Computed values

With LAK, we obtain for Nb1 O6 Pb2 Zr1 (R3m) a calculated band gap E_g of 0.0 eV. With rev-vdW-DF2, we obtain for Mn1 P1 S3 (C2/m) (+1% equibiaxial strain in (001), other strain components zero) a calculated band gap E_g of 1.0 eV. Experiment gives unstrained Mn1 P1 S3 (layered MPS3 structure, C2/m) a band gap of 2.94 eV (5 K, optical). Calculations on Al1 P1 S2 Te2 (C2) (biaxially strained by +1.5% in the (001) plane) with hybrid DFT (HSE06) yield a calculated band gap E_g of 1.1 eV. With revPBE, we obtain for orthorhombic perovskite KNbO3 (biaxially strained by -2.25% in the (100) plane) a calculated band gap E_g of 1.8 eV. Calculations on Au2 N3 P1 Rb2 Zr2 (Fmm2) with rSCAN yield a calculated band gap E_g of 0.7 eV. Calculations on In1 Mo3 Te3 (P6_3/m) (biaxially strained by -1.5% in the (0001) plane) with DFT-LDA yield a calculated band gap E_g of 0.0 eV. In experiments on unstrained In1 Mo3 Te3 (P63/m), the band gap is 0 eV (a metal, no gap). With DFT-LDA, we obtain for Cd3SeTe2 (P-6m2) a calculated band gap E_g of 0.0 eV. Calculations on Au2 Si1 (P6_3/mmc) with DFT (PBEsol) yield a calculated band gap E_g of 0.0 eV. With DFT (PBEsol), we obtain for Al1 Ga1 N3 Y1 (Cm) (+3% [100] uniaxial strain, lateral dimensions fixed) a calculated band gap E_g of 2.4 eV. Calculations on Hf4 N6 Nb1 Zr1 (P3m1) (+3% equibiaxial strain in (0001), other strain components zero) with DFT (r2SCAN) yield a calculated band gap E_g of 0.0 eV. With DFT (r2SCAN), we obtain for Ir1 Mn6 N2 Ni1 (P4/mmm) (under 2.5 GPa pressure) a calculated band gap E_g of 0.0 eV. Calculations on α-NiS (P63/mmc) (+3.6% biaxial strain in the (0001) plane, other dimensions held) with DFT-LDA yield a calculated band gap E_g of 0.0 eV. Measurements on unstrained NiS (hexagonal NiAs-type, low-temperature phase, P63/mmc) find a band gap of 0.15 eV (single crystal, optical reflectivity). Calculations on Si4 Ta1 Ti2 V1 (Pmmm) (-1.5% uniaxial strain parallel to [010]) with WC yield a calculated band gap E_g of 0.0 eV. Calculations on 1T-NbSe2 (P-3m1) (biaxially strained by -2% in the (0001) plane) with PBE+D3(BJ) yield a calculated band gap E_g of 0.0 eV. Experimentally, unstrained NbSe2 (P63/mmc) has a band gap of 0 eV (a metal, no gap). With GW (G0W0@PBE), we obtain for N2 Si1 Zn1 (P3m1) a calculated band gap E_g of 1.7 eV. Calculations on Mo1 O6 Te1 (P4/mmm) (under 3 GPa pressure) with DFT (PBEsol) yield a calculated band gap E_g of 0.0 eV. With DFT (PBE), we obtain for Hf3 S8 Zr1 (Pmm2) a calculated band gap E_g of 0.7 eV. Calculations on C4 Hf2 Mo1 Zr1 (C2/m) with vdW-DF-C09 yield a calculated band gap E_g of 0.0 eV. Calculations on a sheet of SnSSe (+3% biaxial strain in its plane) with hybrid DFT (HSE06) yield a calculated band gap E_g of 1.9 eV. Calculations on a sheet of InBr with PW91 yield a calculated band gap E_g of 2.4 eV. With DFT-LDA, we obtain for SeBr (Aea2) (at 4 GPa) a calculated band gap E_g of 0.7 eV. With LDA (VWN), we obtain for Mo2 N4 W1 Zr1 (P2/m) (biaxially strained by +2% in the (010) plane) a calculated band gap E_g of 0.0 eV. Calculations on a nanosheet of Se2 Sn1 Sr1 Te1 with optB86b-vdW yield a calculated band gap E_g of 0.0 eV. Calculations on β-PbF2 with GW (G0W0@PBE) yield a calculated band gap E_g of 6.4 eV. In experiments on PbF2 (Fm-3m), the band gap is 5.84 eV (298 K, reflectance).